Simulation summary

1. rhombohedral Ge<sub>2</sub>Bi<sub>2</sub>S<sub>2</sub>Te<sub>3</sub> in R3m, No. 160, biaxial ε<sub>∥</sub> = -0.8%, (0001) plane: r2SCAN+rVV10 volume 28.1 Å3/atom
2. orthorhombic TiTa<sub>2</sub>NiSi<sub>4</sub> in Pmm2, No. 25: r²SCAN (remark: doubtful: it relaxed to a cell whose proportions differ from the given one's by over 8%) volume 14.4 Å3/atom
3. monoclinic InAlNSb in P2<sub>1</sub>/m, No. 11: PET-OMat-S (machine-learned potential) volume 20.2 Å3/atom
4. tetragonal Mn<sub>3</sub>Si<sub>4</sub> in I4/mmm, No. 139, FM state: WC density of states within about 0.4 eV of the Fermi energy 0.629 states/eV per atom
5. tetragonal YLuK<sub>2</sub>F<sub>8</sub> in P4/mmm, No. 123: GGA-PBEsol average electron effective mass 0.67 mₑ
6. hexagonal zinc telluride in P6<sub>3</sub>mc, No. 186: GGA-PBEsol calculated lowest direct band-gap energy E<sub>dir</sub> 1.311 eV; vs measured: ZnTe (P63mc): band gap = 2.3 eV (nanostructure, micro-photoluminescence of single nanowires at room temperature)
7. orthorhombic C<sub>6</sub>H<sub>10</sub>N<sub>2</sub>O<sub>4</sub> in Ibam, No. 72, at 4.5 GPa: r2SCAN+D3(BJ) volume 6.9 Å3/atom; vs measured: C6H10N2O4 (Ibam) at ambient pressure: volume = 8.17 Å³/atom (293 K, diffraction)
8. InAlCl6 in C2, +1.5% uniaxial strain along [100]: HSE06+D3 calculated lowest direct band-gap energy E<sub>dir</sub> 5.377 eV, median energy of optical transitions 11.00 eV, elastic strain energy 0.703 meV atom⁻¹, uniaxial stress (+ tensile, − compressive) 0.670 GPa
9. monoclinic Cd<sub>2</sub>Hg<sub>2</sub>Zn<sub>4</sub>SeS<sub>7</sub> in Pm, No. 6, +3% shear deformation between [010] and [001]: HSE calculated lowest direct band-gap energy E<sub>dir</sub> 1.725 eV
10. tetragonal Tl<sub>2</sub>CdSiS<sub>4</sub> in I-42m, No. 121: HSE average electron effective mass 0.37 mₑ
11. cubic Pd<sub>7</sub>Ge in Fm-3m, No. 225, biaxial ε<sub>∥</sub> = +1.2%, (001) plane: optPBE-vdW volume 15.5 Å3/atom
12. trigonal CsNaTeSe in P3m1, No. 156: HSE calculated band-gap energy 1.31 eV
13. CuAs2O4 in P42/mbc, +1.5% biaxial strain in the (110) plane: rev-vdW-DF2 net magnetization 0.14 μ_B/atom; vs measured: CuAs2O4 (P42/mbc): net moment = 0.15 μB/atom (at 1.85 K, by SQUID magnetometry, on randomly oriented crystals)
14. CH6BF4N3 in R3m, at 3 GPa: rVV10 volume 7.9 Å3/atom; vs measured: CH6BF4N3 (R3m) at ambient pressure: volume = 9.73 Å³/atom (diffraction)
15. SeS2 in R-3m: HSE06+D3(BJ) calculated band-gap energy 1.15 eV
16. portlandite (CaH<sub>2</sub>O<sub>2</sub>): HISS calculated band-gap energy 7.12 eV
17. WMoS<sub>3</sub>Se, 2D slab: r²SCAN average electron effective mass 0.39 mₑ
18. Nb2Re2Se5Te3 in P3m1, on the lattice of Pt2Re2Se5Te3: rev-vdW-DF2 net magnetization 0.03 μ_B/atom
19. tetragonal La<sub>4</sub>SnPbGe<sub>4</sub> in P4/m, No. 83: GGA-PBEsol density of states within about 0.2 eV of the Fermi energy 0.440 states/eV per atom
20. rhombohedral CdZn<sub>3</sub>Se<sub>3</sub>Te in R3m, No. 160: GGA-PBEsol VRH shear modulus G 22.75 GPa, isotropic Young's modulus in the Voigt–Reuss–Hill (VRH) scheme 60.19 GPa, elastic stiffness c11 91.32 GPa, elastic stiffness c12 39.76 GPa, elastic stiffness c13 36.01 GPa
21. trigonal In<sub>3</sub>AlSb<sub>2</sub>As<sub>2</sub> in P3m1, No. 156: r²SCAN E<sub>f</sub> -0.31 eV atom⁻¹
22. BaPb2Te3 in P-3m1, +0.5% biaxial strain in the (0001) plane: GGA-PBEsol volume 36.3 Å3/atom
23. orthorhombic Si<sub>2</sub>CP<sub>4</sub> in Aea2, No. 41, +3.6% shear deformation between [010] and [100]: sX-LDA calculated lowest direct band-gap energy E<sub>dir</sub> 0.929 eV
24. monoclinic FeAsP in P2/m, No. 10: GGA-PBEsol (remark: without LO-TO splitting) maximum zone-center phonon frequency (no LO-TO splitting) 428 cm⁻¹
25. HfTe5 in Cmcm: r²SCAN (remark: doubtful: it includes the strain energy of another functional's geometry) E<sub>f</sub> -0.51 eV atom⁻¹
26. Ta₂ReS₂Se₄ in No. 156: vdW-DF-cx density of states within about 0.2 eV of the Fermi energy 0.723 states/eV per atom
27. hexagonal Bi<sub>2</sub>Si<sub>3</sub>O<sub>9</sub> in P6<sub>3</sub>/m, No. 176, at 6 GPa: PET-MAD-S 1.6+D3(BJ) (machine-learned potential) volume 12.6 Å3/atom
28. orthorhombic CuSnZn<sub>2</sub>O<sub>4</sub> in Imm2, No. 44: TASK density of states within about 0.2 eV of the Fermi energy 0.221 states/eV per atom
29. monoclinic MgZnW<sub>2</sub>O<sub>8</sub> in P2, No. 3: rSCAN average electron effective mass 1.73 mₑ
30. V2CrMn in P4/mmm: HISS Debye temperature derived from elastic moduli 421.9 K
31. Ba4Sr6PdPt in Pmmm: GGA-PBEsol volume 47.5 Å3/atom
32. KPbTa2O6 in Fm-3m: r²SCAN unit-cell edge length a 8.051 Å, calculated density 8.963 g/cm3, average distance from each atom to its closest neighbor 2.179 Å, shortest Pb nearest-neighbour distance 2.846 Å, longest Pb bond length in the first coordination shell 2.846 Å